compound	space group	case	method	result	experimental value
ScReSi	Pnma	-	r2SCAN	volume 15.9 Å³ per atom	-
chalcopyrite zinc germanium arsenide	-	-	r2SCAN	lattice thermal conductivity in its best direction at 300 K by the Boltzmann equation in r2SCAN 20.18 W/(m K)	-
Se2 Tl1 Y1	No. 166	-	r²SCAN+rVV10	lattice thermal conductivity in its best direction at 300 K by the Boltzmann equation in r2SCAN 1.98 W/(m K)	-
AgCuInGaTe4	I-4	-	r2SCAN	energy of formation -0.35 eV per atom	-
stannite Ag2ZnSiS4	-	-	r2SCAN	calculated least direct gap 1.80 eV	Ag2ZnSiS4 (Pc): optical gap 3.28 eV (at an unstated temperature, by diffuse reflectance spectroscopy)
Mo1 O6 Sc2	No. 150	-	r²SCANh	net moment 0.00 μB per atom	-
Ca3 Cu4 Si4	No. 71	-	r2SCAN	bulk modulus 86 GPa	-
Bi2 Cd1	No. 98	-	r²SCAN+rVV10	energy of formation 0.07 eV per atom	-
AcNiZn2	Cmcm	-	r²SCAN, for the best-conducting or the mean polarisation	energy of the lowest plasmon for the best-conducting or the mean polarisation 11.30 eV	-
Ga4 Sb2 Se1 Sn1	No. 121	-	G₀W₀@r²SCAN, with spin-orbit coupling where it matters, averaged at 300 K, over all directions	mean electron mass by G0W0 0.048 mₑ	-
Cd1 Hg4 Se5	No. 119	-	HSE06	calculated least direct gap 0.09 eV; density 7.40 g/cm³; energy above competing phases 2 meV/atom	-
Mg1 P1 Rh2	No. 63	(130) slab	r2SCAN	surface energy 1.23 J/m²	-
LiAlTe2	I-42d	-	r2SCAN	bulk modulus 30 GPa	-
Ag2 Ge1 S3	No. 36	-	r²SCAN+rVV10	calculated band gap 0.93 eV	band gap 2.04 eV (powder, UV-vis diffuse reflectance)
Ti5Si	R32	-	r2SCAN	phonon-limited resistivity at 300 K along the best direction in r2SCAN, with any correction for spin-orbit coupling 69.83 μΩ cm	-
LaAgO2	R-3m	-	HSE06	net moment 0.00 μB per atom	-